First-principles data

Crystal, Symmetry, Case, measured, Theory, Remark, Result
CaScSn6, "P4/mmm, #123", -, -, PET-OMat-S (machine-learned potential), -, elastic constant C44 17.66 GPa; Poisson's ratio (Hill average) 0.359; longitudinal speed of sound in a polycrystal 3.273 km/s; transverse speed of sound in a polycrystal 1.537 km/s; elastic Debye temperature 173.8 K
Mg6TiO8, "Fm-3m, #225", +1% axial strain in the [001] direction, -, CAM-B3LYP, -, theoretical band gap 8.77 eV
germanium(II) selenide, "P6_3/mmc, #194", under an applied pressure of 2 GPa, -, LDA, -, density of states within about 0.2 eV of the Fermi level 0.162 states/eV per atom; mean Fermi velocity 6.622 10⁵ m/s
Cu4RuAl5, "P4/mmm, #123", -, -, GGA-PBEsol, without LO-TO splitting, top optical phonon 408 cm⁻¹
CaAuSb, P63mc, "+2.4% biaxial strain in the (10-10) plane, other dimensions held", -, GGA-PBEsol, "doubtful: the average over energy may be far from the value at the Fermi level itself, and can even change the other way", density of states within about 0.2 eV of the Fermi level 0.057 states/eV per atom
MnCuCo4Sn2, "P4/mmm, #123", "+1.5% equibiaxial strain in (001), other strain components zero", -, HISS, doubtful: it relaxed to a cell whose proportions differ from the given one's by over 8%, net moment 1.48 μB per atom
Ru2Rh4CoCu, "C222, #21", -, -, GGA-PBEsol, -, density of states within about 0.2 eV of the Fermi level 1.308 states/eV per atom; spin polarisation near the Fermi level -7.01 %; shear modulus (Hill average) 141.8 GPa; Young's modulus (Hill average) 362.6 GPa; Poisson's ratio (Hill average) 0.279; longitudinal speed of sound in a polycrystal 6.242 km/s
zinc zirconate, "R3c, #161", keeping the ZnTiO3 lattice, -, HSE, -, theoretical smallest direct gap 6.185 eV
D03 Fe3Ge, -, (110)-plane biaxial strain: +2%, -, PBEsol+DMFT, -, largest lasting moment of a d shell in the paramagnet 2.359 μB; largest instantaneous moment of a d shell 2.615 μB
vanadium(II) oxide, "R-3m, #166", initial structure: C2/m, "VO (face-centred cubic, Fm-3m): formation enthalpy -431.8 kJ/mol, or -2.238 eV/atom (298 K)", RPA@r²SCAN, -, energy of formation -1.81 eV per atom
Pt5PdGe3, "Amm2, #38", -, -, GGA-PBEsol, -, energy of formation -0.41 eV per atom
LiSe8, "Cm, #8", -, -, GGA-PBEsol, -, density of states within about 0.2 eV of the Fermi level 0.351 states/eV per atom
InGaAl2P2SbAs, Cm, -3% biaxial strain in the (010) plane, -, PET-OMat-S+D3(BJ) (machine-learned potential), -, volume 23.3 Å³ per atom
Mo3Co2Cu3, "R32, #155", -, -, vdW-DF-cx, -, density of states within about 0.2 eV of the Fermi level 0.998 states/eV per atom
ordered HfSnS0.5Se3.5, "P3m1, #156", -, -, r²SCAN+rVV10, -, mean electron mass 0.43 electron masses
PdCoIn4, "P4/mmm, #123", -, -, HSE, -, volume 20.6 Å³ per atom
elemental sulfur, "I4/mmm, #139", -, -, LDA, -, density of states within about 0.2 eV of the Fermi level 0.328 states/eV per atom; mean Fermi velocity 8.760 10⁵ m/s
Y2W, "I4/mmm, #139", under an applied pressure of 4 GPa, -, HSE, without LO-TO splitting, top optical phonon 187 cm⁻¹
PbS, Pm-3m, -, "PbS (Fm-3m): volume 26.06 Å³/atom (250 K, diffraction)", r²SCAN+D3(BJ), -, volume 23.5 Å³ per atom
zinc-blende cadmium(II) telluride, -, under +1.5% shear between [001] and [110], -, r²SCAN, -, energy relative to the unstrained cell 0.513 meV/atom; shear stress 0.299 GPa
B7N3P3As, "Imm2, #44", -, -, PET-OMAD-S (machine-learned potential), -, bulk modulus 215 GPa
ordered Ta0.5Nb0.5W3, "P4/mmm, #123", (001)-plane biaxial strain: +3%, -, PBEsol+DMFT, -, largest lasting moment of a d shell in the paramagnet 0.000 μB; largest instantaneous moment of a d shell 1.696 μB; mass enhancement of the quasiparticles 1.008
rutile-type chromium(IV) oxide, -, -, -, LDA, not the ground state, theoretical band gap 0.00 eV
AgCuHgPbS4, "I-4, #82", -, -, WC, doubtful: it includes the strain energy of another functional's geometry, energy of formation -0.19 eV per atom
Li2N2C2SO, "Pm, #6", -, -, rev-vdW-DF2, -, energy of formation -0.75 eV per atom
Co3Pb, "Cmcm, #63", -, -, GGA-PBEsol, -, bulk modulus 138 GPa
LiIrPb2O6, "R3, #146", -, -, r²SCAN, -, bulk modulus 69 GPa
calcium fluorotitanate, "R-3m, #166", -, -, HSE, -, theoretical band gap 6.54 eV
μ-Mo6Co7, -, -, volume 12.90 Å³/atom (diffraction), GGA-PBEsol, -, volume 12.3 Å³ per atom
SrLa2Te2F4, "I4/mmm, #139", -, -, HSE, -, theoretical band gap 1.36 eV
TaAg5Zn4, "P4/mmm, #123", -, -, PET-OMat-S (machine-learned potential), -, volume 16.5 Å³ per atom
zircon-type ytterbium orthoarsenate, -, -, "volume 12.64 Å³/atom (293 K, diffraction)", HSE, -, volume 12.5 Å³ per atom